| crystal | space group | system | lab value | theory | result |
|---|---|---|---|---|---|
| Ga<sub>4</sub>P<sub>2</sub>AsSb | P3m1 | +1.5% (0001) biaxial strain | - | r²SCAN | lattice parameter a 4.059 Å; lattice constant c 13.16 Å; density 4.755 g/cc; nearest-neighbor distance averaged over all atoms 2.428 Å; minimum first-shell distance around P 2.361 Å; longest center-to-vertex distance in the P coordination polyhedron 2.452 Å |
| La2ScAlO6 | R-3 | - | - | r²SCAN | lattice parameter a 5.577 Å; lattice constant c 13.45 Å; density 6.128 g/cc; nearest-neighbor distance averaged over all atoms 2.031 Å |
| GaIr<sub>2</sub>Mn<sub>2</sub>Ti<sub>2</sub>Si | C222 | spin-parallel state | - | PBEsol | lattice parameter a 5.901 Å; lattice constant b 5.905 Å; lattice constant c 5.917 Å; density 11.08 g/cc; nearest-neighbor distance averaged over all atoms 2.548 Å |
| Ti3Mo4 | I4/mmm | -0.8% biaxial strain in the (001) plane | - | r²SCAN | lattice parameter a 3.116 Å; lattice constant c 22.82 Å; density 7.905 g/cc; nearest-neighbor distance averaged over all atoms 2.694 Å; minimum first-shell distance around Ti 2.722 Å; longest center-to-vertex distance in the Ti coordination polyhedron 3.480 Å |
| VTiZrN<sub>3</sub> | P3m1 | -4.5% (11-20) biaxial strain | - | r²SCAN | lattice parameter a 3.000 Å; lattice constant c 7.085 Å; density 6.695 g/cc; nearest-neighbor distance averaged over all atoms 2.038 Å; minimum first-shell distance around Zr 2.144 Å; longest center-to-vertex distance in the Zr coordination polyhedron 2.245 Å |
| Ga<sub>3</sub>InP<sub>2</sub>As<sub>2</sub> | P3m1 | - | - | r²SCAN | lattice parameter a 3.998 Å; lattice constant c 13.21 Å; density 4.867 g/cc; nearest-neighbor distance averaged over all atoms 2.417 Å |
| Au<sub>3</sub>CuEu<sub>2</sub>Ge<sub>4</sub> | C222 | - | - | PBEsol | lattice parameter a 6.102 Å; lattice constant b 10.37 Å; lattice constant c 6.106 Å; density 10.73 g/cc; nearest-neighbor distance averaged over all atoms 2.646 Å |
| CsKInBi | R3m | - | - | HSE06 | lattice parameter a 5.382 Å; lattice constant c 21.76 Å; density 4.526 g/cc; nearest-neighbor distance averaged over all atoms 3.443 Å; minimum first-shell distance around Cs 3.733 Å; longest center-to-vertex distance in the Cs coordination polyhedron 3.941 Å |
| SrCuGe | P63/mmc | - | - | PBEsol | lattice parameter a 4.139 Å; lattice constant c 9.205 Å; density 5.443 g/cc; nearest-neighbor distance averaged over all atoms 2.699 Å |
| ordered TiMo0.5W0.5PtAl5 | Fmm2 | pressure: 5 GPa | - | r²SCAN | lattice parameter a 7.299 Å; lattice constant b 7.597 Å; lattice constant c 16.89 Å; density 7.345 g/cc; nearest-neighbor distance averaged over all atoms 2.637 Å; average distance from the Ti site to its 12 nearest neighbors 2.755 Å |
| C<sub>6</sub>H<sub>6</sub>BrN | P2<sub>1</sub>/m | - | a = 6.189, b = 6.614, c = 7.835 Å (single crystal, 120 K, single-crystal X-ray diffraction, on the paper's own axes) | r²SCAN+D3(BJ) | lattice parameter a 6.091 Å; lattice constant c 7.823 Å; density 1.859 g/cc; nearest-neighbor distance averaged over all atoms 1.200 Å; conventional unit-cell parameter β 93.01 degrees; minimum first-shell distance around N 1.308 Å |
| C<sub>11</sub>H<sub>7</sub>N | P2<sub>1</sub> | +2.25% (001) biaxial strain | - | r²SCAN+D3(BJ) | lattice parameter a 3.939 Å; lattice constant b 13.81 Å; lattice constant c 7.215 Å; density 1.317 g/cc; nearest-neighbor distance averaged over all atoms 1.141 Å; minimum first-shell distance around H 1.082 Å |